DFT results

- rhombohedral potassium niobate, ε_biax = +0.5% in the (10-10) plane: DFT-r2SCAN volume 13.1 Å³/atom; vs experimental value: unstrained KNbO3 (P4mm): volume 12.98 Å³/atom (diffraction)
- Li₂HgSiSSe₃ (Cm, no. 8): DFT-r2SCAN volume 23.1 Å³/atom
- GeSi3 (P-4m2): rSCAN volume 20.7 Å³/atom
- TiGeO₄ (I-4m2, no. 119): DFT-r2SCAN volume 11.0 Å³/atom
- Ag2GeS2Te (Cmc21): DFT-HSE06 volume 25.5 Å³/atom
- ordered K₀.₅Na₁.₅O (P-4m2, no. 115): PET-OMat-S (machine-learned potential) volume 16.7 Å³/atom
- MnHfBr₆ (R-3, no. 148): DFT-PBEsol volume 27.6 Å³/atom
- β-bismuth tetratitanate, +0.5% [010] uniaxial strain: DFT-PBEsol volume 12.1 Å³/atom; vs experimental value: unstrained Bi2Ti4O11 (C2/m): volume 12.24 Å³/atom (diffraction)
- orthorhombic iridium monosilicide: DFT-PBEsol volume 14.0 Å³/atom; vs experimental value: volume 13.99 Å³/atom (diffraction)
- BaScZn₄ (Pmmm, no. 47): DFT (LDA) volume 19.9 Å³/atom
- Y₄Au₃Zn (P4/mmm, no. 123): vdW-DF3-opt1 volume 22.3 Å³/atom
- FeCo₂NiB₂ (Fmm2, no. 42): DFT-r2SCAN volume 8.8 Å³/atom
- ordered Mo₀.₅W₂.₅Co (P-4m2, no. 115): DFT-r2SCAN volume 14.7 Å³/atom
- RbAg₂CuS₂ (I4/mmm, no. 139): DFT-PBEsol volume 23.3 Å³/atom
- Cs₂NaInH₆ (Fm-3m, no. 225), pressurized to 3 GPa: PBEsol+D3(BJ)-ATM volume 14.5 Å³/atom
- Mg₂PbSe₄ (I-42m, no. 121): DFT-PBEsol volume 28.3 Å³/atom
- BeSiB (F-43m): vdW-DF2 volume 10.2 Å³/atom
- NiCN₂ (nickel carbodiimide) (R-3m, no. 166), ε_biax = -1.5% in the (0001) plane: DFT-r2SCAN volume 9.6 Å³/atom; vs experimental value: unstrained NiCN2 (P63/mmc): volume 9.98 Å³/atom (293 K, diffraction)
- WNbS₂Se₂ (P-6m2, no. 187): r²SCAN+D3(BJ) volume 19.9 Å³/atom
- BaZn₂O₃ (Immm, no. 71): DFT-r2SCAN volume 13.3 Å³/atom
- InGa5Se6 (Cm): r²SCAN+D3(BJ) volume 25.5 Å³/atom
- BiSb₃Se₄Te₂ (Cm, no. 8): r²SCAN+D3(BJ) volume 29.4 Å³/atom
- MgHg₅Se₄Te₂ (P3m1, no. 156), ε_biax = +1% in the (0001) plane: DFT-PBEsol volume 30.7 Å³/atom
- SiC (silicon carbide) (P-6m2, no. 187): DFT (LDA) volume 8.8 Å³/atom; vs experimental value: SiC (R3m): volume 10.36 Å³/atom (diffraction)